Crystal & Space group & Case & measured & Functional & Remark & Result \\
\hline
Rb$_{2}$LuAgCl$_{6}$ & Fm$\bar{3}$m & - & - & HSE06 & - & volume 30.1 Å³/atom \\
ZrFeRhGa & F$\bar{4}$3m & P = 12 GPa & - & PBEsol & - & lowest optical phonon at the zone centre (negative if imaginary) 215.1 cm⁻¹ \\
HfPd2Mg & P63/mmc & - & - & HSE06 & - & theoretical band gap 0.00 eV \\
ScAgO2 & P63/mmc & -1% biaxial strain in the (0001) plane & - & r2SCAN & - & volume 13.6 Å³/atom \\
ZrNi2P2 & P-3m1 & - & - & SCAN+rVV10 & - & density of states within about 0.2 eV of the Fermi level 0.714 states/eV per atom \\
BaSrS$_{2}$O$_{8}$ & R$\bar{3}$ & P = 10 GPa & - & PBEsol & - & lowest optical phonon at the zone centre (negative if imaginary) -31.67 cm⁻¹ \\
CsScS$_{2}$ & P6$_{3}$/mmc & P = 1.5 GPa & - & r2SCAN & - & volume 25.2 Å³/atom \\
Ba$_{2}$CdH$_{6}$ & Fm$\bar{3}$m & - & - & RPA@r2SCAN & - & energy of formation -0.33 eV/atom \\
ScTiPd$_{4}$Al$_{2}$ & P4/mmm & - & - & r2SCAN & without LO-TO splitting & top optical phonon 315 cm-1 \\
Ag$_{2}$ICl & P4/mmm & - & - & r2SCAN+D3(BJ) & - & highest zone-centre vibration of the computed cell 154.9 cm⁻¹ \\
Ti$_{3}$TaC & Pm$\bar{3}$m & - & - & vdW-DF-cx & - & density of states within about 0.2 eV of the Fermi level 0.966 states/eV per atom \\
Ba$_{2}$SrSiO$_{5}$ & I4/mcm & - & - & r2SCAN & doubtful: the cell and its end members may not have kept one structure & energy of mixing from Ba3SiO5 and Sr3SiO5 in the I4/mcm structure 60.96 meV/atom \\
ZrSn$_{3}$S$_{5}$Se$_{3}$ & R3m & - & - & PBEsol & - & lowest optical phonon at the zone centre (negative if imaginary) -29.21 cm⁻¹ \\
Mg2AsP7 & P1 & +1% biaxial strain in the (001) plane & - & PBEsol & - & theoretical band gap 0.29 eV \\
CaFeOS & P2$_{1}$ & +1.2% equibiaxial strain in (100) & unstrained CaFeOS (P63mc): volume = 17.29 Å³/atom (293 K, diffraction) & r2SCAN & - & volume 17.8 Å³/atom \\
Zr$_{2}$CO & R$\bar{3}$m & - & - & PBEsol & without LO-TO splitting & top optical phonon 641 cm-1 \\
AgHgSc2Au4Si4 & Imm2 & - & - & r2SCAN & - & density of states within about 0.4 eV of the Fermi level 0.317 states/eV per atom; highest zone-centre vibration of the computed cell 350.1 cm⁻¹; energy of mixing from HgScAu2Si2 and AgScAu2Si2 in the P-6m2 structure 10.50 meV/atom \\
GaAl3As2Sb2 & P3m1 & +1.12% shear strain between [0001] and [11-20] & - & MS1 & - & energy relative to the unstrained cell 1.110 meV/atom; shear stress 0.420 GPa \\
Au$_{2}$HgSiSSe$_{3}$ & Cm & - & - & BEEF-vdW & - & lowest optical phonon at the zone centre (negative if imaginary) 14.18 cm⁻¹ \\
YInO$_{3}$ & Pna2$_{1}$ & - & - & SCAN+rVV10 & - & hole mass (harmonic mean over directions) 1.405 m_e \\
RbMgTlF$_{4}$ & I4mm & - & - & HSE06+BSE & - & binding energy of the lowest direct exciton 0.975 eV; energy of the lowest bright exciton 4.377 eV; refractive index at 589 nm with excitons 1.809 \\
Zr$_{2}$PdAg$_{3}$In$_{2}$ & P$\bar{4}$m2 & - & - & HSE06 & - & density of states within about 0.2 eV of the Fermi level 0.215 states/eV per atom \\
SrYInSnO$_{6}$ & R3 & - & - & PBEsol & - & shear modulus (Hill average) 54.97 GPa; Young's modulus (Hill average) 145.5 GPa; elastic constant C11 236.2 GPa; elastic constant C12 118.4 GPa; elastic constant C13 92.35 GPa \\
KNa$_{2}$POS$_{3}$ & Cm & +3% equibiaxial strain in (001) & - & r2SCAN & - & lattice constant a 7.981 Å; lattice constant b 9.843 Å; lattice constant c 5.676 Å; density 2.160 g/cm³; mean distance to the nearest neighbour 2.129 Å; shortest distance from O to its first shell of neighbours 1.532 Å \\